Computed values

crystal; space group; system; functional; remark; highest-frequency Γ mode without LO–TO splitting [1/cm]; lab value
rhombohedral BTO; R3m; +2.4% (0001) biaxial strain, out-of-plane dimension fixed; rigid-ion Morse (force field); "doubtful; without LO-TO splitting"; 615; unstrained BaTiO3 (R3m): highest zone-centre phonon 522 cm⁻¹ (single crystal, Raman scattering)
orthorhombic SnRe2V; Ama2; -; MACE-MPA-0 (machine-learned potential); without LO-TO splitting; 268; -
MgZn3O4; P3m1; -1.2% biaxial strain in the (11-20) plane; DFT-PBEsol; without LO-TO splitting; 586; -
zincblende cuprous chloride; F-43m; +1.5% (110) biaxial strain, out-of-plane dimension fixed; CHGNet 0.3.0+D3(BJ) (machine-learned potential); without LO-TO splitting; 132; unstrained CuCl (F-43m): highest zone-centre phonon 173 cm⁻¹ (single crystal, 80 K, Raman)
cubic boron phosphide; -; +1.5% biaxial strain parallel to (001); r2SCAN+D3(BJ)-ATM; without LO-TO splitting; 808; unstrained BP (zinc blende, F-43m): highest zone-centre phonon 794 cm⁻¹ (300 K, Raman scattering)
rhombohedral Bi; R-3m; -; DFT-PBEsol; without LO-TO splitting; 99; highest zone-centre phonon 100 cm⁻¹ (rhombohedral, inelastic neutron scattering)
Pb3HfZrNbO9; P3m1; -; MACE-MPA-0 (machine-learned potential); without LO-TO splitting; 681; -
orthorhombic InGaAsSb; Pmm2; under uniaxial strain of +2% in the [010] direction, other dimensions fixed; DFT-PBE; without LO-TO splitting; 209; -